## zircon-type ScVO4
r²SCAN+U results
mean atomic volume: 11.7 Å³ per atom
measured: volume 11.79 Å³/atom (296 K, diffraction)

## orthorhombic Ba2TmInSe5 (Cmc2_1)
r²SCAN+rVV10 results
mean atomic volume: 29.4 Å³ per atom

## FeNi5 (C2/m)
r2SCAN results
mean atomic volume: 10.7 Å³ per atom

## rhombohedral Gd2C (R-3m)
r²SCAN+rVV10 results
mean atomic volume: 23.1 Å³ per atom

## tetragonal Zr2Rh (I4/mcm)
r2SCAN results
mean atomic volume: 19.9 Å³ per atom

## orthorhombic Ti2Ge (Pnma)
r2SCAN results
mean atomic volume: 16.5 Å³ per atom

## tetragonal KMoN2 (I-42d)
r2SCAN results
mean atomic volume: 17.9 Å³ per atom

## orthorhombic Y5Ir2Te2 (Cmce)
r2SCAN results
mean atomic volume: 26.2 Å³ per atom

## tetragonal Ta4Nb4Ru (I4/mmm)
r2SCAN results
mean atomic volume: 17.4 Å³ per atom

## tetragonal ZnIn16Ge7Te32 (I-4)
HSEsol results
mean atomic volume: 35.0 Å³ per atom

## B3 CaS
r²SCANh results
mean atomic volume: 31.0 Å³ per atom
measured: CaS (Fm-3m): volume 23.03 Å³/atom (diffraction)

## tetragonal MgTiRh (P4/nmm)
r2SCAN results
mean atomic volume: 16.2 Å³ per atom